Computed values

orthorhombic ordered Ga2Te0.75Se0.25 (Amm2) by DFT (r2SCAN) (remark: without LO-TO splitting) -> highest zone-center phonon 136 cm⁻¹
Na2ThSb2 (P-3m1) by HSEsol (remark: without LO-TO splitting) -> highest zone-center phonon 177 cm⁻¹
rhombohedral AgF2H (R-3m), biaxial ε∥ = +1%, (0001) plane by DFT-PBEsol (remark: without LO-TO splitting) -> highest zone-center phonon 1572 cm⁻¹
C14H10 (P21), at 6 GPa by rVV10 (remark: doubtful: the cell isn't fully relaxed; without LO-TO splitting) -> highest zone-center phonon 3198 cm⁻¹; vs measured: C14H10 (P21) at ambient pressure: highest zone-centre phonon 3088 cm⁻¹ (295 K, Raman scattering)
Cr2CoGe (P4/mmm) by HSE03 (remark: without LO-TO splitting) -> highest zone-center phonon 332 cm⁻¹
rhombohedral Ag9Al5Si (R3) by PET-OMAD-S (machine-learned potential) (remark: without LO-TO splitting) -> highest zone-center phonon 296 cm⁻¹
C7H4Cl2O (P21) by r2SCAN+D3(BJ) (remark: without LO-TO splitting) -> highest zone-center phonon 3210 cm⁻¹
tetragonal MnCoLi2 (P4/mmm) by hybrid DFT (HSE06) (remark: doubtful; without LO-TO splitting) -> highest zone-center phonon 433 cm⁻¹
rhombohedral Pb2Sn2MgSe5 (R3m) by PET-OMat-S (machine-learned potential) (remark: without LO-TO splitting) -> highest zone-center phonon 226 cm⁻¹
trigonal Ti5NbC3 (P31m) by DFT-PBEsol (remark: without LO-TO splitting) -> highest zone-center phonon 663 cm⁻¹
HgWO4 (I41/a) by DFT-PBEsol (remark: without LO-TO splitting) -> highest zone-center phonon 872 cm⁻¹; vs measured: HgWO4 (C2/c): highest zone-centre phonon 924 cm⁻¹ (powder, Raman scattering at ambient pressure)
Fe4AuGeC2 (P-6m2) by DFT-PBEsol (remark: without LO-TO splitting) -> highest zone-center phonon 638 cm⁻¹
hexagonal RbZnCO3F (P-6m2) by SevenNet-0 (machine-learned potential) (remark: without LO-TO splitting) -> highest zone-center phonon 1445 cm⁻¹
hexagonal Ni3AgInBi (P-6m2) by DFT-PBEsol (remark: without LO-TO splitting) -> highest zone-center phonon 203 cm⁻¹
tetragonal ordered GeS0.5Se0.5 (P4/mmm) by DFT (LDA) (remark: without LO-TO splitting) -> highest zone-center phonon 136 cm⁻¹
orthorhombic PdCoNiSi6 (Imm2) by MACE-MPA-0 (machine-learned potential) (remark: without LO-TO splitting) -> highest zone-center phonon 355 cm⁻¹
trigonal CdGeTeO6 (P312) by SevenNet-l3i5 (machine-learned potential) (remark: without LO-TO splitting) -> highest zone-center phonon 667 cm⁻¹
hexagonal Cs2AgAuS2 (P-6m2) by DFT (r2SCAN) (remark: without LO-TO splitting) -> highest zone-center phonon 201 cm⁻¹
C14H14B2N2O12Pt (P-1), at 1.5 GPa by rVV10 (remark: without LO-TO splitting) -> highest zone-center phonon 3423 cm⁻¹
PdNi12Ag3 (P4/mmm) by DFT-PBEsol (remark: without LO-TO splitting) -> highest zone-center phonon 272 cm⁻¹
Ba2TlPCl2 (P-6m2), -0.75% uniaxial strain along [1-100] by DFT (r2SCAN) (remark: without LO-TO splitting) -> highest zone-center phonon 251 cm⁻¹
orthorhombic Ca2MgSbBi (Cmc21) by DFT-PBEsol (remark: without LO-TO splitting) -> highest zone-center phonon 257 cm⁻¹
triclinic NaC9H7O7 (P-1), uniaxially strained by -1.5% along [001], zero transverse strain by DFT (r2SCAN) (remark: without LO-TO splitting) -> highest zone-center phonon 3602 cm⁻¹
tetragonal AgInGeS4 (I-4) by MACE-MPA-0+D3(BJ) (machine-learned potential) (remark: without LO-TO splitting) -> highest zone-center phonon 375 cm⁻¹
orthorhombic Tl4F3Br (Pmmm) by vdW-DF-cx (remark: without LO-TO splitting) -> highest zone-center phonon 201 cm⁻¹
orthorhombic Gd3Cd7 (Cmmm) by DFT-PBEsol (remark: without LO-TO splitting) -> highest zone-center phonon 148 cm⁻¹
Hf4Si2GeZn (P-6m2) by hybrid DFT (HSE06) (remark: without LO-TO splitting) -> highest zone-center phonon 381 cm⁻¹
monoclinic Ba4AlInSn2Bi2 (Pm) by PET-OMAD-S (machine-learned potential) (remark: without LO-TO splitting) -> highest zone-center phonon 242 cm⁻¹
tetragonal Mn2SnSe4 (I-42m) by DFT (r2SCAN) (remark: without LO-TO splitting) -> highest zone-center phonon 228 cm⁻¹
orthorhombic ZnBe2S2Se (C222) by DFT-PBEsol (remark: without LO-TO splitting) -> highest zone-center phonon 594 cm⁻¹
tetragonal Nb8Ag (I4/mmm) by DFT-PBEsol (remark: without LO-TO splitting) -> highest zone-center phonon 227 cm⁻¹
tetragonal Pb6SiGeO2 (P4/mmm) by SevenNet-l3i5 (machine-learned potential) (remark: without LO-TO splitting) -> highest zone-center phonon 315 cm⁻¹